Computed values

DFT (r2SCAN) predicts that Ta substituting for Zr (next to 3 S and 3 Se) in a sheet of Zr2TiS3Se3 (1 in 6) has an a of 3.645 Å, a cell length b of 18.91 Å, a thickness t measured between outermost atomic centres of 3.254 Å, a doped-site bond distance d_avg, averaged over the 6 nearest neighbours of 2.540 Å and a relative variation of the area per atom of -1.638 %.
SG4 predicts that a Vac_W⁰ center in Al2Ti3W [P4/mmm] (pure-element reservoirs, 24-atom supercell) (remark: doubtful: it includes the strain energy of another functional's geometry) has a formation enthalpy of 2.60 eV.
In the lab, MnB4 (monoclinic) shows a density of 4.45 g/cm³ (theoretical density from lattice). DFT (r2SCAN) predicts that manganese tetraboride [Pnnm] has an a of 4.595 Å, a cell length b of 5.333 Å, a unit-cell edge length c of 2.937 Å, a crystallographic density D_x of 4.531 g cm⁻³, an average nearest-neighbor distance ⟨d_NN⟩ of 1.768 Å and a mean interatomic distance between manganese and its 12 nearest neighbouring atoms of 2.146 Å.
hybrid DFT (HSE06) predicts that a (100)-oriented CdHg2Se5Zn2 surface [Imm2] (8.3 Å slab) has an E_vac − E_CBM of 4.24 eV.
DFT (LDA) predicts that the (0001) surface of cesium hexachlorocerate(IV) [P-3m1] (6.0 Å slab) has an E_vac − E_VBM of 7.12 eV.
DFT (r2SCAN) predicts that a (100)-oriented InLa2Pt2 surface [P4/mbm] (7.8 Å slab) has an average nearest-neighbor distance ⟨d_NN⟩ of 2.909 Å, a height difference between the highest and lowest nuclei in the film of 6.520 Å and a closest atom–atom distance of 2.887 Å.
Measurements on WP (Pnma) find a volume of 14.39 Å³/atom (diffraction). mBEEF gives tungsten phosphide [P-6m2] a V/N of 14.1 A^3/atom.
HISS gives a (010)-oriented Ba3IrO6 surface [C2/m] (12.0 Å slab) (remark: not the ground state; doubtful: it includes the strain energy of another functional's geometry) a surface energy of 0.76 J/m2.
DFT-PBEsol gives Al2As3Ga3Sb2 [Cm] a lowest ω_opt(Γ) (< 0 if imaginary) of 50.52 cm^-1.
DFT (LDA) gives a sheet of SbSe2 [C2/m] (1 layer) a directionally averaged hole effective mass (harmonic mean) of 0.282 m0.
mBEEF gives cobalt monogermanide [R-3m] an electronic density of states near the Fermi level (within about 0.4 eV) of 0.281 states/eV per atom, a DOS spin polarization near E_F of 18.42 % and a maximum local spin moment of 0.965 Bohr magnetons.
hybrid DFT (HSE06) predicts that a (100)-oriented GeNi5 surface [Cmmm] (7.1 Å slab) (remark: doubtful: it includes the strain energy of another functional's geometry) has a surface energy of 1.78 J/m2.
r2SCAN+D3(BJ) predicts that a N_S center in 1T-niobium disulfide (on 1 of 18 sublattice sites) has an a of 3.368 Å, a unit-cell edge length c of 5.880 Å, a doped-site bond distance d_avg, averaged over the 3 nearest neighbours of 2.000 Å and a lattice volume change on a per-atom basis of -0.062 %.
DFT (r2SCAN) predicts that a (11-20)-oriented AuNiPd2 surface [R-3m] (4.1 Å slab) has a work function Φ of 4.79 eV.
hybrid DFT (HSE06) predicts that ZrTa5Ru6 [P2/m] (remark: doubtful: it includes the strain energy of another functional's geometry) has a ΔE_f of -0.55 eV per atom.
DFT (r2SCAN) gives Co7IrTi8 [I4/mmm] a ΔE_f of -0.51 eV per atom.
EAM (force field) gives CoFe5Ti7 [Cm] a transverse acoustic velocity v_T in polycrystalline form of 3.101 km s⁻¹ and a Debye characteristic temperature from elastic data of 425.3 K.
SOGGA gives the (010) surface of TiCo6Al5 [Cmmm] (6.0 Å film) an electronic density of states near the Fermi level (within about 0.2 eV) of 0.890 states/eV per atom.
revTPSS predicts that a (010)-oriented CKNS surface [Pbcm] (13.1 Å slab) (remark: doubtful: it includes the strain energy of another functional's geometry) has a surface energy of 0.14 J/m2.
HSEsol predicts that WMoIrAg [Pmma] has an electronic density of states near the Fermi level (within about 0.2 eV) of 0.460 states/eV per atom.
MS0 predicts that a (010)-oriented GeMg2O6Si surface [P2_1/c] (7.6 Å slab) has an E_vac − E_VBM of 6.52 eV.
DFT (r2SCAN) predicts that As substituting for Ga in Mo2Ga2C [P63/mmc] (1 in 16) has an electronic density of states near the Fermi level (within about 0.4 eV) of 0.384 states/eV per atom.
PBEsol+DMFT predicts that the (11-20) surface of HfTiV2N4 [R3m] (4.5 Å film) has a largest long-lived d-shell local moment in the paramagnetic state of 0.345 Bohr magnetons, a max. instantaneous d moment of 1.779 Bohr magnetons and a quasiparticle mass enhancement 1/Z of 1.259.
DFT-PBEsol gives the (001) surface of Sc2Ta3C4 [C2/m] (13.7 Å film) an electronic density of states near the Fermi level (within about 0.2 eV) of 0.353 states/eV per atom.